Computed values

With r²SCAN, we obtain for TaSnO3F (space group Cc) a magnetization M of 0.00 μB per atom.

Calculations on MgBi2I2 (space group R-3m) with r2SCAN+rVV10 yield a theoretical smallest valence-to-conduction band separation at the same k-point of 0.83 eV.

Calculations on AuTeSe (space group P2/c) with r2SCAN+rVV10 yield a density of 9.02 g cm⁻³, an energy relative to competing phases of 40 meV per atom, an E_coh of 3.06 eV atom⁻¹ and a N(E_F) of 0.20 per eV per atom.

With r²SCAN, we obtain for LaNaGeS4 (space group P21) a mean atomic volume of 25.9 Å^3/atom.

Calculations on Au3BaGe (space group P4mm) with r²SCAN yield a density of 11.28 g cm⁻³, an energy relative to competing phases of 25 meV per atom, an E_coh of 3.79 eV atom⁻¹ and a N(E_F) of 0.38 per eV per atom.

With r2SCAN+rVV10, we obtain for Sr3Hg11Te2 (space group R-3m) a spin polarization of the current (negative for minority spin) of 0.0 %, an rms Fermi velocity of 8.70 10⁵ m/s, a lowest Drude plasma frequency in any crystal direction of 0.53 eV, a ρλ figure of merit of 27.3 10⁻¹⁶ Ω m², a best-axis ρλ product of 18.4 10⁻¹⁶ Ω m² and a ρλ figure of merit along the least favorable axis of 881.7 10⁻¹⁶ Ω m².

With PET-MAD, harmonic, on a structure that the potential relaxed and DFT didn't, we obtain for Pt5Y (space group P6/mmm) (element: Y) a MLIP-predicted lowest ω_opt(Γ) (< 0 if imaginary) of -42 cm^-1, a ML-potential frequency of the top Gamma-point phonon excluding the LO shift of 248 cm^-1, a lowest vibrational wavenumber among modes that double the unit cell (machine-learned force field, negative when imaginary) of -37 cm^-1, a largest imaginary phonon frequency from a machine-learning potential (given as negative, 0 if none) of -42 cm^-1 and an upper limit of the phonon spectrum predicted by an ML potential of 261 cm^-1.

With r2SCAN+rVV10, we obtain for TlZr5Sb2 (space group I4/mcm) a heat of formation of -0.64 eV atom⁻¹.

With r²SCAN, we obtain for HfCs2F6 (space group Amm2) a theoretical E_g of 6.38 eV.

Calculations on RhO2H (space group Pmn21) with r²SCAN yield a heat of formation of -1.02 eV atom⁻¹.

Calculations on TaON (space group I41md) with r2SCAN, for one domain at 0 K yield a magnitude of d_33 along [001] of 2.1 pC/N.

Calculations on BiLuCa2O6 (space group R-3) with HSE yield a theoretical E_g of 3.71 eV.

Calculations on PdK2C2 (space group Immm) (gap: HSE06, wavelength: 589, thickness: 500) with r²SCAN yield a theoretical E_P at the smallest direct gap of 2.05 eV.

Calculations on Rb2LiPO4 (space group Cmc21) with HSE yield a theoretical E_g of 6.35 eV.

As measured, In2RuLi (Fm-3m) has a volume of 16.69 Å³/atom (diffraction). With GGA-PBEsol, we obtain for In2RuLi (space group Fm-3m) (compare: mixture) a GGA-PBEsol atomic volume of 16.58 Å^3/atom and an energy of formation ΔE_f (GGA-PBEsol) of -0.162 eV atom⁻¹.

With HSE, we obtain for InAlW2O8 (space group P-3m1) a theoretical smallest valence-to-conduction band separation at the same k-point of 4.96 eV.

Calculations on Cr3BiSe6 (space group C2/m) with r2SCAN+rVV10 yield a hole effective mass in the heaviest direction of 1.85 mₑ, an energy separation between the highest and second-highest valence bands at the VBM k-point of 0.60 eV, a minimum energy separation to the next conduction band for states near the CBM of 0.30 eV and a smallest energy separation to the next band among states near the valence band maximum of 0.06 eV.

Calculations on Lu2ON (space group R-3m) with r²SCAN yield a theoretical E_g of 0.00 eV.

With evGW0 from r2SCAN, we obtain for KSbO2 (space group Pbcm) a minimum vertical QP gap in eigenvalue-only self-consistent GW with fixed W (evGW0) of 4.98 eV.

Calculations on CsLuZnSe3 (space group Cmcm) with HSE yield a mean atomic volume of 30.1 Å^3/atom.

Calculations on L21 AlNi2Sc with GGA-PBE yield a magnetization M of 0.00 μB per atom.

With r2SCAN+rVV10, we obtain for ThBaBr6 (space group Pmma) a mean atomic volume of 31.0 Å^3/atom.

Calculations on wurtzite ZnO with r2SCAN+rVV10 with independent particles and HSE06's gap, at 589 nm yield a refractive-index anisotropy Δn at 589 nm (when below the direct energy gap) of 0.003 and a refractive index n at 589 nm (below the direct band gap) of 2.05.

Calculations on Cu2Ca (space group Imma) with r2SCAN, from the Fermi surface yield a mean plasma energy ħω_p of 5.08 eV.

With GGA-PBEsol, we obtain for Al3CuLa3Ge2 (space group P-62m) a density of 5.97 g cm⁻³ and a N(E_F) of 0.52 per eV per atom.

Calculations on rutile-type RuO2 (wavelength: 633, thickness: 200) with GGA-PBEsol yield a minimum plasma energy over polarizations of 3.63 eV, a transparency bandwidth above the lowest plasmon energy of 0.00 eV, a reflectance at 633 nm of 68 %, a LSPR quality factor −ε′/ε″ (λ = 633 nm) of 1.79, a CIELAB L* of 60 and an a* of 43.

Calculations on BiLaO2Te (space group C2/m) with r2SCAN+rVV10 yield a mean atomic volume of 21.0 Å^3/atom.

Calculations on K5BaH2 (space group P-3m1) with r2SCAN+rVV10 yield a magnetization M of 0.03 μB per atom.

With r2SCAN+rVV10, we obtain for TiK2O3 (space group Pna21) a mean atomic volume of 17.7 Å^3/atom.

Calculations on MnS (space group P63/mmc) with r2SCAN+rVV10 yield a CBM effective mass of 0.65 mₑ.

Calculations on Ba3N4 (space group Immm) with r2SCAN+rVV10, for the best-conducting or the mean polarisation yield an E_pl of the lowest plasmon mode (best-conducting or average polarization) of 2.68 eV.

With HSE, we obtain for CuBiO2 (space group P21/m) a theoretical smallest valence-to-conduction band separation at the same k-point of 2.24 eV.